HSE gives the (100) face of skutterudite Ru4CeP12 (top layer 4 P, then 4 Ru, from the bulk band edges) a valence band maximum below the vacuum level of 5.1 eV.

HSE predicts that the (001) face of RuNiLa2O6 in P2_1/c (top layer 2 O, then NiRu, from the bulk band edges) has a valence band maximum below the vacuum level of 5.3 eV.

HSE predicts that the (10-1) surface of TlFe2S3 in P21/m (ending in Tl over S, from the bulk band edges) has a valence band maximum below the vacuum level of 6.1 eV.

HSE gives the (110) surface of BaCu2SnSeS3 in P1 (ending in SeS over Cu, from the bulk band edges) a valence band maximum below the vacuum level of 5.9 eV.

r²SCAN+U gives the (11-20) face of Mo3Zn2O8 in P6_3mc (top layer O, then a half-occupied layer of O and Mo, from the bulk band edges) a valence band maximum below the vacuum level of 6.0 eV. As measured, Mo3Zn2O8 (P63mc) has an ionisation energy of 6.3 eV (film).

r²SCAN+U+rVV10 predicts that the (101) surface of C14H28CoN2O12 in P-1 (ending in H (out of 3 H) over H (out of C2H), O (out of C2O), H3O2 (out of H5NO2) and HO, from the bulk band edges) has a valence band maximum below the vacuum level of 6.2 eV.

HSE predicts that the (001) face of SrNi2P2O8 in P-1 (top layer Sr, then 2 O, from the bulk band edges) has a valence band maximum below the vacuum level of 5.5 eV.

HSE gives the (010) face of magnesium tin nitride (MgSnN2) in Pna2_1 (top layer MgSnN2, then MgSnN2, pattern: 1 of 2 that end so, from the bulk band edges) a valence band maximum below the vacuum level of 6.0 eV.

r²SCAN+rVV10 predicts that the (10-110) face of ErTlS2 in R-3m (top layer S, then TlEr, from the bulk band edges) (remark: 4f levels left out) has a valence band maximum below the vacuum level of 4.8 eV.

HSE gives the (110) face of AlBi3O6 in Cmc2_1 (top layer O, then Bi, O and Al, from the bulk band edges) a valence band maximum below the vacuum level of 6.2 eV.

r²SCAN+rVV10 predicts that the (100) face of ordered MgTe0.75S0.25 in Pmn2_1 (top layer Mg, then 2 Te, from the bulk band edges) has a valence band maximum below the vacuum level of 6.3 eV.

r²SCAN gives the (001) face of scheelite-type calcium tungsten oxide (top layer 2 O, then CaW, from the bulk band edges) a valence band maximum below the vacuum level of 7.9 eV.

r²SCAN predicts that the (100) face of Ca4GeN4 in P2_1/c (top layer Ca, then N, from the bulk band edges) has a valence band maximum below the vacuum level of 3.0 eV.

r²SCAN predicts that the (121) surface of CaSnO3 in Imma (ending in 2 O over O, from the bulk band edges) has a valence band maximum below the vacuum level of 6.8 eV. Experimentally, CaSnO3 (Pnma) has an ionisation energy of 8.305 eV (film, 12 nm, in situ UPS).

HSE predicts that the (010) face of H-type lanthanum disilicate (top layer O, then SiO, from the bulk band edges) has a valence band maximum below the vacuum level of 8.0 eV.

HSE gives the (102) face of BeNa2GeO4 in P2_1/c (top layer NaO, then Na, from the bulk band edges) a valence band maximum below the vacuum level of 6.8 eV.

r²SCAN+rVV10 gives the (100) face of In2Sr3P4 in Pnnm (top layer a half-occupied layer of Sr, then In, from the bulk band edges) a valence band maximum below the vacuum level of 3.5 eV.

r²SCAN+rVV10 predicts that the (102) face of In4Cu3AgTe8 in P1 (top layer Te, then Cu2In2Te2, from the bulk band edges) has a valence band maximum below the vacuum level of 4.9 eV.

HSE gives the (101) face of URbO3Cl in P2_1/m (top layer Cl (out of UCl), then O, U (out of UCl) and O, from the bulk band edges) a valence band maximum below the vacuum level of 8.4 eV.

r²SCAN+U predicts that the (110) face of K2NiF4-type CoLaSrO4 in I4mm (top layer a half-occupied layer of O, then SrLaCoO2, from the bulk band edges) has a valence band maximum below the vacuum level of 5.6 eV.

r²SCAN+rVV10 predicts that the (-111) surface of BiTe2Br4 in P-1 (ending in Br over Br and Br, from the bulk band edges) has a valence band maximum below the vacuum level of 6.8 eV.

HSE predicts that the (112) face of Sn4TiO10 in P-1 (top layer 5 O, then Ti2Sn8O10, from the bulk band edges) has a valence band maximum below the vacuum level of 8.7 eV.

r²SCAN predicts that the (010) face of Y4C7 in P2_1/c (top layer Y, then Y and C, from the bulk band edges) has a valence band maximum below the vacuum level of 3.6 eV.

HSE gives the (20-1) surface of C14H12Br2N2Pb in C2/c (ending in Br (out of HBr) over H, H, H (out of HBr), PbC14N2H6, HBr, H, H, H, H, HBr and PbC14N2H6, from the bulk band edges) a valence band maximum below the vacuum level of 6.7 eV.

HSE gives the (100) face of V3K2O8 in P4bm (top layer K, then O and VO, from the bulk band edges) a valence band maximum below the vacuum level of 6.2 eV.

HSE gives the (100) face of spinel CdDy2S4 (top layer a half-occupied layer of Cd, then Dy2S4, from the bulk band edges) (remark: 4f levels left out) a valence band maximum below the vacuum level of 6.4 eV.

HSE predicts that the (110) face of GaMgAg2F7 weberite (top layer a half-occupied layer of F, then F and F, from the bulk band edges) has a valence band maximum below the vacuum level of 7.9 eV.

HSE predicts that the (121) face of IrLa2O5 in I4/m (top layer O, then O and LaIrO, from the bulk band edges) has a valence band maximum below the vacuum level of 5.1 eV.

r²SCAN predicts that the (100) face of Cr2Bi6O15 in Ccc2 (top layer a half-occupied layer of O, then O, from the bulk band edges) has a valence band maximum below the vacuum level of 6.9 eV.

r²SCAN+rVV10 predicts that the (201) face of ordered ZrSe0.5S1.5 in C2/m (top layer S, then S, Zr, S and Zr, from the bulk band edges) has a valence band maximum below the vacuum level of 6.6 eV. Experiment gives ZrSe0.5S1.5 (alloy, P-3m1) an ionisation energy of 6.74 eV ((001) face, photoemission threshold).

HSE gives the (011) face of CuDyBaTe3 in Cmcm (top layer Cu, then Te, from the bulk band edges) (remark: 4f levels left out) a valence band maximum below the vacuum level of 5.3 eV.

HSE predicts that the (100) surface of Ba2MnTeO6 in Fm-3m (ending in half a plane of Ba over O, from the bulk band edges) has a valence band maximum below the vacuum level of 3.5 eV.